Simulation summary

DyPtSb (I-4m2), +2% uniaxial strain along [001] | DFT (PBEsol) | mean atomic volume 23.5 A^3/atom
Nb3CrC3 (R3m) | MACE-MPA-0 (machine-learned potential) | mean atomic volume 11.6 A^3/atom
Mn6ZnSn (Pm), at 8 GPa | r2SCAN meta-GGA | mean atomic volume 14.4 A^3/atom
Sc8C2N2Se3S (C2/m), -3% biaxial strain in the (001) plane | SevenNet-l3i5 (machine-learned potential) | mean atomic volume 15.2 A^3/atom
Co3Ag2Cu (C2/m) | r2SCAN meta-GGA | mean atomic volume 13.4 A^3/atom
Ti2Ta2Nb2C3 (C2/m), -0.75% uniaxial strain along [100] | DFT (PBEsol) | mean atomic volume 13.4 A^3/atom
HfW4Si3C8 (P3m1) | DFT (PBEsol) | mean atomic volume 12.1 A^3/atom
W6IrRh (Pm-3) | MACE-MPA-0 (machine-learned potential) | mean atomic volume 15.3 A^3/atom
zircon-type HfSiO4, -1% uniaxial strain along [001] | GAM | mean atomic volume 10.9 A^3/atom; vs expt.: unstrained HfSiO4 (I41/amd): volume 10.73 Å³/atom (diffraction)
Pd3Si4 (R-3m), -2.4% biaxial strain in the (0001) plane | r2SCAN meta-GGA | mean atomic volume 15.4 A^3/atom
spinel MgIn2Se4 | r2SCAN+D3(BJ) | mean atomic volume 25.6 A^3/atom
Mg2Pt9Ru (P4/mmm) | rev-vdW-DF2 | mean atomic volume 15.2 A^3/atom
ordered C2Te0.5S2.5 (Pc), at 2 GPa | r2SCAN+D3(BJ) | mean atomic volume 18.2 A^3/atom
PdPtSi2 (P4mm), -0.5% uniaxial strain along [100] | PET-OMat-S (machine-learned potential) | mean atomic volume 14.7 A^3/atom
PbCd3S3Se (R3m) | HSE06 hybrid DFT | mean atomic volume 28.7 A^3/atom
In2Al5GaTe4S4 (Cm), +2.4% biaxial strain in the (100) plane | r2SCAN+D3(BJ) | mean atomic volume 27.8 A^3/atom
CaHF (P4222) | DFT (PBEsol) | mean atomic volume 13.1 A^3/atom
Mn5Fe2Ni7 (P4/mmm) | r2SCAN meta-GGA | mean atomic volume 12.2 A^3/atom
Sc4In2AlN7 (I4mm) | r2SCAN meta-GGA | mean atomic volume 11.5 A^3/atom
cubic perovskite BaNbO3 (Pm-3m), +1% biaxial strain in the (110) plane | DFT (PBEsol) | mean atomic volume 13.7 A^3/atom; vs expt.: unstrained BaNbO3 (Pm-3m): volume 13.18 Å³/atom (diffraction)
USb2 (Pnma) | r2SCAN meta-GGA | mean atomic volume 28.0 A^3/atom; vs expt.: USb2 (P4/nmm): volume 26.59 Å³/atom (diffraction)
Zn2TiO4 (P4322), -0.75% biaxial strain in the (001) plane | rigid-ion Morse (force field) | mean atomic volume 10.6 A^3/atom; vs expt.: unstrained Zn2TiO4 (P4322): volume 10.81 Å³/atom (diffraction)
Ru6CoSi7 (P4/mmm) | BEEF-vdW | mean atomic volume 12.4 A^3/atom
Ga3Al3P4N2 (P3m1), -3.6% biaxial strain in the (11-20) plane | r2SCAN meta-GGA | mean atomic volume 16.1 A^3/atom